PET-OMat-S (machine-learned potential) run on Zn2Cd2SSeTe2 (Pm) finished: cell volume per atom = 28.7 Å3/atom
DFT-PBEsol run on ordered Mg0.25Zn0.75O (Pm-3m) finished: calculated VBM–CBM gap = 0.95 eV [lab value: Mg0.25Zn0.75O (alloy, P63mc): band gap = 3.83 eV (film, optical absorption)]
DFT-PBE run on Zr2Au (I4/mmm) (remark: doubtful: the average over energy may be far from the value at the Fermi level itself, and can even change the other way) finished: electronic density of states near the Fermi level (within about 0.4 eV) = 0.682 states/eV per atom
PBE+D3(BJ) run on NbMoS2Se2 (P-6m2), V_S (q = 0), 24-atom host supercell, chemical potentials taken from the elemental phases finished: formation energy E_f = 2.93 eV
PET-MAD-S 1.6 (machine-learned potential) run on TaSiC2 (R3m) finished: cell volume per atom = 12.2 Å3/atom
optB88-vdW run on HfSSe (P21/m), neutral Se-on-S antisite, 24-atom cell, from the pure elements (remark: doubtful: it includes the strain energy of another functional's geometry) finished: formation energy E_f = 0.70 eV
SevenNet-0 (machine-learned potential) run on CoNiSi4 (R-3m) finished: cell volume per atom = 13.1 Å3/atom
DFT-PBEsol run on Si2CGe(11-20) (P3m1), film thickness 7.0 Å finished: electronic density of states near the Fermi level (within about 0.2 eV) = 0.259 states/eV per atom